DFT results

Task: estimate the DFT (PBE) result for TaSiC$_{2}$ (space group #160).
Answer: volume 12.4 Å³/atom

Task: estimate the DFT (PBE) result for BiIn3O6 (space group R3) (+1.2% biaxial strain in the (11-20) plane).
Answer: volume 14.3 Å³/atom

Task: estimate the DFT (PBE) result for TlGa2P3 (space group I-4m2).
Answer: volume 23.1 Å³/atom

Task: estimate the PET-OMat-S (machine-learned potential) result for SnGeSi$_{2}$O$_{8}$ (space group #1) (uniaxially strained by +0.8% along [001]).
Answer: volume 17.7 Å³/atom

Q: What does SevenNet-l3i5 (machine-learned potential) give for Hf4N3 (space group I4/mmm) (-0.5% biaxial strain in the (001) plane)?
A: The volume is 13.3 Å³/atom.

Task: estimate the DFT (PBE) result for Ir$_{2}$ZnSi$_{2}$ (space group #164) (+1% equibiaxial strain in (0001)).
Answer: volume 15.1 Å³/atom

Q: What does LAK give for Sn (space group Pm-3m)?
A: The volume is 31.5 Å³/atom.
Experiment gives Sn (I41/amd) a volume of 27.05 Å³/atom (diffraction).

Q: What does DFT (PBEsol) give for Zr$_{4}$Nb$_{2}$CN$_{5}$ (space group #6) (+2% equibiaxial strain in (100))?
A: The volume is 11.7 Å³/atom.

Q: What does PBE+U give for cubic SrTiO3 (space group Pm-3m) (-0.8% uniaxial strain along [111])?
A: The volume is 12.3 Å³/atom.
When unstrained SrTiO3 (Pm-3m) is measured, the volume is 11.85 Å³/atom (diffraction).

Task: estimate the SevenNet-0 (machine-learned potential) result for ScTaO$_{4}$ (space group #4).
Answer: volume 11.2 Å³/atom

Q: What does DFT (r2SCAN) give for ordered CdSe$_{0.25}$Te$_{0.75}$ (space group #8)?
A: The volume is 33.6 Å³/atom.

Task: estimate the DFT (PBEsol) result for NaCrO$_{2}$ (space group #12) (at 4 GPa).
Answer: volume 9.7 Å³/atom